Al1 N2 Sc1 [R-3m, no. 166], under uniaxial strain of +3% in the [11-20] direction, other dimensions fixed; r²SCAN; hole mass (harmonic mean over directions): 0.485 m_e; energy relative to the unstrained cell: 13.00 meV/atom; uniaxial stress, positive in tension: 13.50 GPa
Ge8S3Se4Te [Pm], +4.5% shear strain between [001] and [010]; rev-vdW-DF2; hole mass (harmonic mean over directions): 0.487 m_e; energy relative to the unstrained cell: 1.839 meV/atom; shear stress: 0.556 GPa
O5 Ti1 W1 [I4mm, no. 107], at 8 GPa; PBE (remark: doubtful); hole mass (harmonic mean over directions): 1.488 m_e
4H-gallium monoselenide, under uniaxial strain of +1% in the [11-20] direction; rev-vdW-DF2; hole mass (harmonic mean over directions): 0.176 m_e; energy relative to the unstrained cell: 0.566 meV/atom; uniaxial stress, positive in tension: 0.805 GPa; vs lab value: GaSe (P63mc): hole mass 2.16 m_e (film, 1 layer, in the basal plane, room-temperature ARPES)
Ba1 F6 Te1 [Fdd2, no. 43], under uniaxial strain of +2% in the [010] direction; optB88-vdW (remark: doubtful); hole mass (harmonic mean over directions): 6.948 m_e
H₄NF-I; r2SCAN+D4 (remark: doubtful); hole mass (harmonic mean over directions): 7.050 m_e
Cs3 O8 Ta1 [I-42m, no. 121], +3% equibiaxial strain in (110), other strain components zero; LDA (remark: doubtful); hole mass (harmonic mean over directions): 4.067 m_e
O7 Sc2 Si1 Ti1 [Cm, no. 8]; PBEsol (remark: doubtful); hole mass (harmonic mean over directions): 4.767 m_e
GaAl2As3 [Imm2]; PBEsol; hole mass (harmonic mean over directions): 0.182 m_e
Hf1 O6 Pb2 Ti1 [P4mm, no. 99], under biaxial strain of +1% in the (001) plane; PBEsol; hole mass (harmonic mean over directions): 0.532 m_e; energy relative to the unstrained cell: 1.982 meV/atom; mean in-plane stress, positive in tension: 2.512 GPa
GaAlAs2 [P3m1]; PBEsol; hole mass (harmonic mean over directions): 0.166 m_e
Ge1 N8 Si2 Sn3 [Pm, no. 6], at 6 GPa; r²SCAN (remark: doubtful); hole mass (harmonic mean over directions): 1.554 m_e
O6 Pb1 Sr1 Ti1 Zr1 [I-4, no. 82]; LDA (remark: doubtful); hole mass (harmonic mean over directions): 1.134 m_e
titanium(IV) oxide-II [Pbcn, no. 60], under uniaxial strain of +2% in the [010] direction; GFN1-xTB (tight binding); hole mass (harmonic mean over directions): 1.105 m_e; energy relative to the unstrained cell: 1.768 meV/atom; uniaxial stress, positive in tension: 3.136 GPa; vs lab value: unstrained TiO2 (anatase, I41/amd): hole mass 0.8 m_e (298 K)
Al1 O6 Pb2 Ta1 [P4/mmm, no. 123], under biaxial strain of +0.5% in the (001) plane; r²SCAN; hole mass (harmonic mean over directions): 0.496 m_e; energy relative to the unstrained cell: 0.536 meV/atom; mean in-plane stress, positive in tension: 1.881 GPa
Hf1 O8 Zr3 [I-42m, no. 121], under biaxial strain of -1.5% in the (110) plane; r²SCAN (remark: doubtful); hole mass (harmonic mean over directions): 1.531 m_e
B3Al2P3As2 [Imm2]; r²SCAN; hole mass (harmonic mean over directions): 0.275 m_e
O6 Sn1 Sr2 Zr1 [P4/mbm, no. 127]; TPSS (remark: doubtful); hole mass (harmonic mean over directions): 2.242 m_e
cubic K2SiF6 [Fm-3m]; PBE (remark: doubtful); hole mass (harmonic mean over directions): 6.406 m_e
Li2TaSbO6 [R3]; mBJ (remark: doubtful); hole mass (harmonic mean over directions): 2.708 m_e
B5 Ga1 N4 P2 [Cm, no. 8]; PBE+D3(BJ) (remark: doubtful); hole mass (harmonic mean over directions): 0.446 m_e
Br1 In2 N1 [R3m, no. 160], at 4 GPa; PBEsol; hole mass (harmonic mean over directions): 0.641 m_e
Al3 In1 N4 [Cm, no. 8], under uniaxial strain of -0.75% in the [010] direction; PBEsol (remark: doubtful); hole mass (harmonic mean over directions): 0.763 m_e
LaCuSTe [P21/c], -1.5% biaxial strain in the (010) plane; PBE+D3; hole mass (harmonic mean over directions): 0.279 m_e; energy relative to the unstrained cell: 3.851 meV/atom; mean in-plane stress, positive in tension: -1.848 GPa
Al3 Ga1 N6 Sc2 [P-1, no. 2]; PBEsol; hole mass (harmonic mean over directions): 0.367 m_e
Pb3HfTi2O9 [P4mm]; PBEsol+U; hole mass (harmonic mean over directions): 0.594 m_e
beta-indium(II) selenide, under biaxial strain of -4.5% in the (0001) plane; LDA; hole mass (harmonic mean over directions): 0.383 m_e; energy relative to the unstrained cell: 33.39 meV/atom; mean in-plane stress, positive in tension: -4.548 GPa; vs lab value: unstrained InSe (3-layer polytype, R3m): hole mass 0.73 m_e (in the basal plane, photoluminescence of acceptor levels)
O8 Si1 Sn3 [R-3, no. 148]; mBJ; hole mass (harmonic mean over directions): 2.447 m_e
Ga2 In1 O6 Sc1 [R3, no. 146], +4.5% [1-100]/[11-20] shear strain; PBEsol (remark: doubtful); hole mass (harmonic mean over directions): 1.686 m_e
Ge1 O8 Si3 [C2, no. 5]; PBEsol; hole mass (harmonic mean over directions): 2.406 m_e
Mg2 O4 Sn1 Zn1 [I4mm, no. 107], at 6 GPa; AM05 (remark: doubtful); hole mass (harmonic mean over directions): 1.420 m_e
Hf1 O8 Ti2 V1 [Pm, no. 6]; BLYP (remark: doubtful: the gap is so narrow that the bands may be inverted); hole mass (harmonic mean over directions): 3.800 m_e